* CaSi3S2 [R-3m, rhombohedral]: r²SCAN volume 22.0 A^3/atom
* AlOsO4 [I4_1md, tetragonal]: r²SCAN volume 9.9 A^3/atom
* ZnV2O4 [I41/a]: r²SCAN+U volume 10.6 A^3/atom [experiment: ZnV2O4 (Fd-3m): volume 10.62 Å³/atom (diffraction)]
* half-Heusler TiIrAs [F-43m]: r²SCAN volume 17.1 A^3/atom
* Sc2MoO6 [Pbcn]: r²SCAN volume 11.6 A^3/atom
* SrFeAsO [Cmc2_1, orthorhombic]: r²SCAN volume 20.5 A^3/atom
* CsCl-type CsI [Pm-3m]: r²SCANh volume 49.2 A^3/atom [experiment: volume 47.62 Å³/atom (diffraction)]
* Ag6Au2Te3S [C2, monoclinic]: r²SCAN+rVV10 volume 22.1 A^3/atom
* Mn4Cu2AlGe [I4mm, tetragonal]: r²SCAN volume 13.4 A^3/atom
* SrGaO [P21/m]: r²SCAN volume 17.6 A^3/atom
* NiBe2 [Cmcm, orthorhombic]: r²SCAN volume 8.5 A^3/atom
* Zn2OS [Pna21]: r²SCAN+rVV10 volume 15.1 A^3/atom
* Na2ZnGe [P6_3/mmc, hexagonal]: r²SCAN volume 21.5 A^3/atom [experiment: Na2ZnGe (Cmcm): volume 23.45 Å³/atom (167 K, diffraction)]
* Ba3YWAs5 [P-62m]: r²SCAN volume 29.8 A^3/atom
* Ta3Mn3C [P4/mmm, tetragonal]: r²SCAN volume 13.4 A^3/atom
* Sr2AlSbO5 [P2_12_12_1, orthorhombic]: r²SCAN volume 14.8 A^3/atom
* Mg3HfO5 [P-1, triclinic]: r²SCAN volume 10.4 A^3/atom
* Co2HfSnO6 [I4122]: r²SCAN+U+rVV10 volume 11.7 A^3/atom
* Tm2GeTe4 [P1]: r²SCAN+rVV10 volume 31.4 A^3/atom
* Li4O(O2) [Pnma, orthorhombic]: r²SCAN volume 8.8 A^3/atom
* Cu2PSe4F [C2/m]: r²SCAN+rVV10 volume 22.0 A^3/atom
* nickel(II) sulfide [P4/nmm, tetragonal]: r²SCAN+rVV10 volume 16.2 A^3/atom [experiment: NiS (R3m): volume 14.02 Å³/atom (diffraction)]
* LaNbSn2 [Amm2]: r²SCAN volume 27.1 A^3/atom
* tetragonal indium sulfide: r²SCAN volume 24.1 A^3/atom [experiment: volume 23.49 Å³/atom (293 K, diffraction)]
* Ti4VMoC3N3 [P6_3/mmc, hexagonal]: r²SCAN volume 9.7 A^3/atom
* HfSn2O6 [P2_1/c, monoclinic]: r²SCAN+rVV10 volume 11.9 A^3/atom
* Y2Zn2Se5 [C2221]: r²SCAN+rVV10 volume 26.0 A^3/atom
* HfTaMoSe6 [C2, monoclinic]: r²SCAN+rVV10 volume 23.2 A^3/atom
* CrSi2O5 [C2/m, monoclinic]: r²SCAN+U+rVV10 volume 14.5 A^3/atom
* CuIn2WO4 [P4/nmm, tetragonal]: r²SCAN volume 18.3 A^3/atom
* Cs8Rb4TiPb5Sn3S4 [P1, triclinic]: r²SCAN+rVV10 volume 43.1 A^3/atom
* NiCu6Sn [Pmmn, orthorhombic]: r²SCAN volume 12.7 A^3/atom